Calculated properties

Compound & Space group & System & Functional & V/N [Å³ per atom] & experiment \\
\hline
MgB2TiO6 & R-3 & +1.6% biaxial strain in the (11-20) plane & PBE & 9.6 & - \\
rhombohedral AgCu$_{2}$Sn & R3m, No. 160 & external pressure of 2 GPa & PET-MAD-S 1.6 (machine-learned potential) & 15.5 & - \\
β-brass (CuZn) & Pm-3m, No. 221 & - & RPBE & 13.3 & volume = 12.77 Å³/atom (diffraction) \\
tetragonal RhNiAl$_{2}$ & P4/mmm, No. 123 & - & r2SCAN & 12.5 & - \\
rutile palladium dioxide & - & - & PBE & 11.1 & - \\
TiSn3O8 & Immm & -1.5% uniaxial strain along [100] & PBE & 12.1 & - \\
Na2AgInF6 & Fm-3m & - & PBEsol & 16.9 & - \\
cubic barium hexaboride & Pm-3m, No. 221 & - & PBE & 11.2 & volume = 11.11 Å³/atom (diffraction) \\
hexagonal InGaTe$_{2}$ & P-6m2, No. 187 & - & vdW-DF-cx & 33.0 & - \\
Cu2AlGaO4 & P-3m1 & -3% biaxial strain in the (0001) plane & TPSS & 10.1 & - \\
monoclinic GaAsP$_{2}$Se$_{6}$ & P2$_{1}$, No. 4 & +1% biaxial strain parallel to (100) & PET-OMat-S (machine-learned potential) & 28.2 & - \\
D022 VAl3 & I4/mmm & - & PET-OMat-S (machine-learned potential) & 14.7 & - \\
hexagonal ZnIn$_{2}$SnO$_{6}$ & P-6m2, No. 187 & external pressure of 15 GPa & LDA & 11.5 & - \\
monoclinic FeRuCo$_{2}$Ni$_{2}$ & Pm, No. 6 & - & PET-OMat-S (machine-learned potential) & 11.5 & - \\
hexagonal HfZr & P-6m2, No. 187 & - & PBEsol & 22.0 & - \\
rhombohedral FeCu$_{4}$ & R-3m, No. 166 & - & PBE & 11.9 & - \\